With WC, we obtain for Ag2NiSn [No. 6] (remark: doubtful: it includes the strain energy of another functional's geometry) an energy of formation of 0.02 eV per atom.
With GGA-PBEsol, we obtain for iridium diphosphide [No. 14] a density of 9.333 g/cm³, a mean distance to the nearest neighbour of 2.256 Å, a lattice constant a of 5.739 Å, a lattice constant b of 5.788 Å, a lattice constant c of 5.851 Å and a β of the conventional cell of 111.5 °. Experimentally, it has a density of 9.32 g/cm³ (300 K) and a = 5.74, b = 5.79, c = 5.85 Å (powder, on the paper's own axes).
With PET-MAD-S 1.6 (machine-learned potential), we obtain for Li2GaAlO4 [C2/m] a volume of 8.4 Å³ per atom.
With HSE06@PBE, we obtain for ordered K2LiAs0.5P0.5 [No. 38] (-3% equibiaxial strain in (001)) a calculated band gap of 1.50 eV.